According to r2SCAN meta-GGA, H4TiV2 (I41/a) has a D(E) averaged from about 0.4 eV below to about 0.4 eV above EF of 0.490 states/eV per atom. According to revPBE, VMoN2 (P-3m1) has a D(E) averaged from about 0.4 eV below to about 0.4 eV above EF of 0.449 states/eV per atom. According to GGA-PBEsol, Cl at the P position (site 7 of 8) in P8Th3Y (Pm) (on 1 of 16 sublattice sites) has a D(E) averaged from about 0.4 eV below to about 0.4 eV above EF of 0.183 states/eV per atom. According to r2SCAN meta-GGA, O substituting for N in delta′-NbN (P63/mmc) (1 in 18) has a D(E) averaged from about 0.4 eV below to about 0.4 eV above EF of 0.149 states/eV per atom. At the r2SCAN meta-GGA level, a neutral Ru vacancy in CoIrRu (P3m1) (27-atom host supercell) shows a D(E) averaged from about 0.4 eV below to about 0.4 eV above EF of 1.067 states/eV per atom, an electron spin polarization in an energy window around EF of -19.84 % and a largest local spin magnetic moment μ_spin of 1.934 μB. At the vdW-DF-C09 level, S substituting for N (next to 3 Nb and 3 Ta) in TaNb2N3 (Cm) (1 in 18) shows a D(E) averaged from about 0.4 eV below to about 0.4 eV above EF of 0.092 states/eV per atom. At the GGA-PBEsol level, Ga at the Ge position (next to 3 Ge and 1 Si) in C2Ge5Si (P3m1) (on 1 of 20 sublattice sites) shows a D(E) averaged from about 0.4 eV below to about 0.4 eV above EF of 0.154 states/eV per atom. At the PBE+D3(BJ) level, neutral Ge on the Si site (site 5 of 5) in C3Ge2Si5 (Cm) (30-atom host supercell) shows a D(E) averaged from about 0.4 eV below to about 0.4 eV above EF of 0.215 states/eV per atom. According to GGA-PBEsol, a neutral Se vacancy (next to 1 Hf, 3 Se and 3 Zr) in HfSe4Zr (R-3m) (24-atom host supercell) has a D(E) averaged from about 0.4 eV below to about 0.4 eV above EF of 0.356 states/eV per atom. According to vdW-DF-cx, Hf2N4TiV (Cmmm) has a D(E) averaged from about 0.4 eV below to about 0.4 eV above EF of 0.436 states/eV per atom, an electron spin polarization in an energy window around EF of 2.06 % and a largest local spin magnetic moment μ_spin of 1.195 μB. According to DFT-LDA, As at the S position (site 3 of 4) in Mo3ReS8 (Pmm2) (6.25% As doping) (remark: doubtful: the average over energy may be far from the value at the Fermi level itself, and can even change the other way) has a D(E) averaged from about 0.4 eV below to about 0.4 eV above EF of 0.282 states/eV per atom. According to GGA-PBEsol, Ga3N2P (P3m1) has a D(E) averaged from about 0.4 eV below to about 0.4 eV above EF of 0.068 states/eV per atom. According to rVV10, As2BaPd2 (P4/mmm) has a D(E) averaged from about 0.4 eV below to about 0.4 eV above EF of 0.566 states/eV per atom. At the DFT-LDA level, Mg3As2P4 (P-43m) shows a D(E) averaged from about 0.4 eV below to about 0.4 eV above EF of 0.278 states/eV per atom. At the GGA-PBEsol level, a neutral vacancy in platinum (27-atom host supercell) shows a D(E) averaged from about 0.4 eV below to about 0.4 eV above EF of 1.430 states/eV per atom. According to r2SCAN meta-GGA, HfN2Zr (P4/mmm) has a D(E) averaged from about 0.4 eV below to about 0.4 eV above EF of 0.310 states/eV per atom. According to rVV10, a neutral N vacancy in rock-salt HfN (Fm-3m) (32-atom cell) has a D(E) averaged from about 0.4 eV below to about 0.4 eV above EF of 0.323 states/eV per atom. At the GGA-PBE level, W at the Nb position in C3NbTa2 (C2/m) (on 1 of 5 sublattice sites) shows a D(E) averaged from about 0.4 eV below to about 0.4 eV above EF of 0.346 states/eV per atom. According to DFT-LDA, Sb at the Nb position in NbS2Se2W (P-6m2) (on 1 of 4 sublattice sites) has a D(E) averaged from about 0.4 eV below to about 0.4 eV above EF of 0.249 states/eV per atom. At the GGA-PBEsol level, a neutral N vacancy in C3NTi4 (R-3m) (32-atom host supercell) shows a D(E) averaged from about 0.4 eV below to about 0.4 eV above EF of 0.241 states/eV per atom. At the r2SCAN meta-GGA level, a neutral Ti vacancy in C2CrTi (R-3m) (28-atom host supercell) shows a D(E) averaged from about 0.4 eV below to about 0.4 eV above EF of 0.462 states/eV per atom. According to RPBE, Co (Fm-3m) has a D(E) averaged from about 0.4 eV below to about 0.4 eV above EF of 1.123 states/eV per atom, an electron spin polarization in an energy window around EF of -73.63 % and a largest local spin magnetic moment μ_spin of 1.759 μB. Experimentally, Co (cubic close-packed (fcc), nanocrystalline, Fm-3m) has an ordered moment of 1.8 μB (film, 21.6 nm, for Co, 300 K, SQUID magnetometry). At the r2SCAN meta-GGA level, ZrTi2N3 (Immm) shows a D(E) averaged from about 0.4 eV below to about 0.4 eV above EF of 0.414 states/eV per atom. At the r2SCAN meta-GGA level, PtSiV (F-43m) shows a D(E) averaged from about 0.4 eV below to about 0.4 eV above EF of 0.633 states/eV per atom, an electron spin polarization in an energy window around EF of 99.30 % and a largest local spin magnetic moment μ_spin of 1.109 μB. According to AM05, NiPdSi (P31m) has a D(E) averaged from about 0.4 eV below to about 0.4 eV above EF of 0.256 states/eV per atom. According to r2SCAN meta-GGA, a neutral Sn vacancy in Ni2Sc2Sn (P4/mbm) (30-atom host supercell) has a D(E) averaged from about 0.4 eV below to about 0.4 eV above EF of 0.628 states/eV per atom. According to DFT-LDA, IrCuAl4 (I422) has a D(E) averaged from about 0.4 eV below to about 0.4 eV above EF of 0.408 states/eV per atom. At the GGA-PBEsol level, CoNiSi4 (I41/amd) shows a D(E) averaged from about 0.4 eV below to about 0.4 eV above EF of 0.203 states/eV per atom. According to GGA-PBEsol, a neutral Nb-on-In antisite in NbIn3N4 (Pm-3m) (32-atom cell) has a D(E) averaged from about 0.4 eV below to about 0.4 eV above EF of 0.314 states/eV per atom. At the GGA-PBEsol level, Co2FeNi (P4/mmm) shows a D(E) averaged from about 0.4 eV below to about 0.4 eV above EF of 0.945 states/eV per atom, an electron spin polarization in an energy window around EF of -59.69 % and a largest local spin magnetic moment μ_spin of 2.700 μB. According to r²SCAN+rVV10, Sb at the Ge position (site 3 of 5) in GeSiW (Cm) (20% Sb doping) has a D(E) averaged from about 0.4 eV below to about 0.4 eV above EF of 0.189 states/eV per atom. At the r2SCAN meta-GGA level, a neutral C vacancy in CHfN2Zr2 (P3m1) (24-atom host supercell) shows a D(E) averaged from about 0.4 eV below to about 0.4 eV above EF of 0.285 states/eV per atom.